First-principles data

Formula; Symmetry; System; Functional; Remark; Result; observed
NbSb2; Immm; -; r²SCAN; -; average volume per atom 24.5 A^3/atom; NbSb2 (C2/m): volume = 22.35 Å³/atom (diffraction)
LaPd2Au; P4/mmm; -; r²SCAN; -; average volume per atom 19.5 A^3/atom; -
Ta5Pt; Cmmm; -; HSE06; -; electronic DOS in a window of about ±0.2 eV centered on the Fermi energy 0.490 states/eV per atom; -
chalcopyrite ZnSiN2; -; (001)-plane biaxial strain: +2.4%, cell clamped out of plane; HSE06; -; theoretical lowest direct band-gap energy E_dir 4.556 eV; -
TiNb2Mo5; I4/mmm; -; r²SCAN; -; "phonon contribution to the basal-plane electrical resistivity at 300 K 6.450 μΩ-cm; phonon resistivity ρph parallel to c at T = 300 K 6.498 μΩ-cm; electron-phonon coupling strength λ 0.347; mean free path le of conduction electrons at 300 K 11.21 nm"; -
CsBeBrCl2; Cc; [100] axis strained by +2.4%, remaining dimensions unchanged; r2SCANh; -; theoretical lowest direct band-gap energy E_dir 6.479 eV; -
Ba4Cl3FAt4; I-42m; -; PET-MAD-S 1.6+D3(BJ) (machine-learned potential); without LO-TO splitting; highest Γ-point phonon frequency 198 cm^-1; -
Al2NP; Cm; [100] axis strained by -3%, remaining dimensions unchanged; sX-LDA; -; theoretical lowest direct band-gap energy E_dir 0.607 eV; -
VGaF6; R-3; (0001)-plane biaxial strain: +2.25%, cell clamped out of plane; HSE12s; without LO-TO splitting; highest Γ-point phonon frequency 693 cm^-1; -
MgHg2WN4; I-42m; -; PBEsol; doubtful; static dielectric constant κ 29.9; -
ordered GaP0.8Sb0.2; R3m; -; evGW0@r2SCAN; -; theoretical lowest direct band-gap energy E_dir 0.973 eV; -
CoNiW2As4; P-3m1; keeping the CoNiW2P4 lattice; r²SCAN; -; "mean NN distance 2.315 Å; average of the 6 shortest interatomic distances from the As site 2.370 Å"; -
ordered Cs0.5Rb0.5BrF; I4mm; at a pressure of 4 GPa; r²SCAN; -; relative volume change -12.82 %; -
AsSCl; P3m1; -; HSE06+D3(BJ); -; theoretical band-gap energy 2.01 eV; -
Fe2CoIr6; P-31m; +1.5% biaxial strain parallel to (0001); PBEsol; -; "unit-cell parameter a 4.694 Å; c-axis lattice parameter 6.335 Å; ρ_calc 18.19 g/cc; mean NN distance 2.568 Å; shortest Ir nearest-neighbour distance 2.568 Å; maximum distance from Ir to its first-shell neighbors 2.750 Å"; -
TaP; I4_1md; -2.4% [110] uniaxial strain; revTPSS; -; average volume per atom 15.3 A^3/atom; -
In4NP2As; R3m; -; PET-MAD-S 1.6 (machine-learned potential); without LO-TO splitting; highest Γ-point phonon frequency 518 cm^-1; -
MnAlH6; R-3; -; r²SCAN; doubtful: it relaxed to a cell whose proportions differ from the given one's by over 8%; net spin moment 0.50 μB/atom; -
Na2TlPS4; I-42m; -; HSE06; -; ΔHf -0.80 eV atom⁻¹; -
SnGe3; Imm2; -; PBEsol; -; average volume per atom 25.6 A^3/atom; -
1T-PdSe2; P-3m1; -1% [0001] uniaxial strain; r²SCAN; -; average volume per atom 20.4 A^3/atom; unstrained PdSe2 (Pbca): volume = 21.20 Å³/atom (diffraction)
Zr2Zn3Ga; Pmm2; -; HSE12s; -; theoretical band-gap energy 0.00 eV; -
CrBr2Cl; P1; -; r2SCAN+rVV10; -; average volume per atom 25.2 A^3/atom; -
SrRh2Zn; R-3m; -; HSE06; -; frequency of the lowest Γ-point optical mode (negative values denote imaginary frequencies) 48.14 cm^-1; -
CsMgZn3P3; Pmm2; -; HSE06; -; average volume per atom 22.6 A^3/atom; -
ZrRh2; P63/mmc; on the lattice of NbRh2; PBEsol; -; theoretical band-gap energy 0.00 eV; -
Ti6GaSi; P-6m2; -; HSE06; -; average volume per atom 15.7 A^3/atom; -
TiNi2Al; P4/mmm; -; PBEsol+DMFT; -; "largest long-lived d-shell local moment in the paramagnetic state 0.166 μ_B; max. instantaneous d moment 1.613 μ_B; quasiparticle mass enhancement 1.268"; -
LaGaGe; P6/mmm; -; MS2; -; average volume per atom 23.0 A^3/atom; -
Ca3AlO; Pm-3m; -; PET-OMAD-S (machine-learned potential); -; "polycrystalline longitudinal sound velocity 6.423 km/s; vt (polycrystal) 3.872 km/s; Debye temperature from elastic wave velocities 456.1 K"; -
ordered AlP0.6As0.4; Imm2; -; r²SCAN; without LO-TO splitting; highest Γ-point phonon frequency 443 cm^-1; -
ordered SrLuCuSe1.5S1.5; Cm; -; PET-OMAD-S (machine-learned potential); -; incompressibility 55 GPa; -